Simulation summary

compound; space group; case; method; remark; volume per atom [Å³/atom]; expt.
ordered Ga0.75Al0.25Te0.25Se0.75; P3m1, trigonal; +1% biaxial strain in the (0001) plane; CHGNet 0.3.0+D3(BJ) (machine-learned potential); -; 25.3; -
In2Ga2Al3As7 (indium gallium aluminum arsenide); R3m, rhombohedral; -; DFT (r2SCAN); -; 24.4; -
Ti-Nb-Ru-Al compound TiNbRu3Al3; Pmm2, orthorhombic; -; DFT-PBEsol; -; 14.6; -
Mn-Fe-Co-Pt compound MnFe3Co3Pt; Pmm2, orthorhombic; +0.8% biaxial strain in the (010) plane; DFT-PBEsol; -; 11.7; -
ZnAl4As4S; R3m, rhombohedral; -; PET-OMAD-S (machine-learned potential); -; 22.2; -
Ti-Nb-Mo-Cu compound TiNbMoCu; Pmmm, orthorhombic; +1% biaxial strain in the (001) plane; DFT (r2SCAN); -; 15.7; -
Ta-Ti-W-Ir compound Ta3Ti3WIr5; Cmm2, orthorhombic; at 5 GPa; DFT-PBEsol; -; 15.0; -
hcp Mg; P63/mmc; +2% biaxial strain in the (0001) plane; DFT-PBEsol; doubtful: the k-mesh, or the interpolation on it, may be too coarse; 23.0; unstrained Mg (P63/mmc): volume 23.79 Å³/atom (diffraction)
C22H14N2; P2_1/c, monoclinic; -; rVV10; -; 9.1; volume 9.59 Å³/atom (293 K, diffraction)
PtPdSi2 (platinum palladium silicide); P2_1/m, monoclinic; -1% biaxial strain in the (100) plane; DFT-PBEsol; -; 14.6; -
Cr; Im-3m, cubic; -; BLYP; -; 11.9; volume 11.99 Å³/atom (diffraction)
Ti-Mo compound Ti3Mo5; P4/mmm, tetragonal; -; SG4; -; 15.3; -